## HfNb4C4N (I4/mmm), spin-orbit: if heavy
Eliashberg theory (on r2SCAN's linear response, with PBEsol's spin-orbit correction) results
r2SCAN superconducting coherence length in the clean limit, including any spin-orbit correction: 17 nm
superconducting gap variation across the Fermi surface (r2SCAN, SOC-corrected where applicable): 28 %
r2SCAN λ⟨ω²⟩ with spin-orbit correction where applied: 1594 meV²

## stannite-type ZnAg₂GeS₄
DD-r2SCANH with spin-orbit coupling results
bandgap difference (lowest direct − fundamental, DD-r2SCANH): 0.00 eV

## (1 0 0) cubic perovskite barium tin oxide surface
r²SCAN results
surface energy: 1.21 J m-2

## VMgO₂ (P4/mmm), temperature: 300
r2SCAN+U results
remark: without scattering by spins
maximum directional κL at 300 K from the r2SCAN+U phonon Boltzmann transport equation: 41.00 W/m·K
orientation-averaged κph at 300 K with all elements monoisotopic (Boltzmann transport, r2SCAN with a Hubbard U correction): 35.17 W/m·K
κph,a (300 K, r2SCAN+U BTE): 41.00 W/m·K
b-axis lattice thermal conductivity κl at T = 300 K from Boltzmann transport theory at the r²SCAN+U level: 41.00 W/m·K
lattice thermal conductivity along the c axis at 300 K (BTE, r2SCAN+U): 21.43 W/m·K

## LaCuZnSb2 (P3m1)
HSE06 results
formation energy per atom: -0.66 eV atom⁻¹

## Mg2SnGeSb4 (I-4), (123) surface
r²SCAN results
remark: may be polar
surface energy: 0.58 J m-2

## HfF4 (I4/mmm), (213) surface
r2SCAN+rVV10 results
E_vac − E_VBM: 10.04 eV

## Pt2B (P42/mnm)
HSE06 results
calculated bandgap energy: 0.00 eV

## Mn₂Si (P-62m)
r²SCAN results
shear modulus: 77 GPa
elastic modulus (E): 197 GPa

## lead hexaselenohypodiphosphate (R-3), temperature: 600, bands: hse06, carriers: holes, doping: 19
perturbation theory (r2SCAN) results
high-frequency dielectric constant ε∞ used in the AMSET calculation: 7.7

## BiTeI (Pmmn)
rev-vdW-DF2 results
formation energy per atom: -0.28 eV atom⁻¹
experiment: BiTeI (P3m1): formation enthalpy = -82.58 kJ/mol (298 K, EMF data of Aliev and Babanly 2008)

## W₃TiO₈ (P3m1), temperature: 300, grain: 50
r2SCAN+U results
lattice thermal conductivity along the c axis at 300 K (BTE, r2SCAN+U): 10.27 W/m·K
normalised phonon thermal conductivity κph/κph,bulk at grain size d = 50 nm and T = 300 K (r2SCAN+U): 36 %

## Fe₄Ba₂OS₅ (Pmc2₁)
r²SCAN results
signed distance to the hull of all other phases (positive above): 48 meV per atom

## Al₂MoMgB₈ (P6/mmm)
r²SCAN results
magnetic moment: 0.00 μ_B/atom

## HBO2 (P21)
r²SCAN results
V/N: 6.9 A^3/atom
experiment: HBO2 (P21/c): volume = 8.79 Å³/atom (183 K, diffraction)

## TiLaSbO₆ (P6₃22)
r2SCAN+U results
B0: 146 GPa